First-principles data

Within PBEsol, Al2CoIrO8 (No. 71) (remark: doubtful) is found to have a mean atomic volume of 9 Å^3/atom.
Within MACE-MPA-0 (machine-learned potential), RuPt4Al2 (I4mm) is found to have a mean atomic volume of 15 Å^3/atom.
Within rev-vdW-DF2, SnTe4Zr (No. 36) is found to have a mean atomic volume of 32 Å^3/atom.
In the lab, HgTe (F-43m) shows a volume of 34.01 Å³/atom (diffraction). Within PBEsol, NaCl-type mercuric telluride is found to have a mean atomic volume of 27 Å^3/atom.
Within r2SCAN+rVV10, Be3HgTe4 (No. 215) is found to have a mean atomic volume of 25 Å^3/atom.
Within PBEsol, Cr6Ge6Nb (No. 191) is found to have a mean atomic volume of 13 Å^3/atom.
Al5AsSe4 (No. 71) was studied in PET-OMAD-S (machine-learned potential), where its mean atomic volume equals 19 Å^3/atom.
CdHg2S4Sn (No. 82) was studied in r2SCAN, where its mean atomic volume equals 28 Å^3/atom.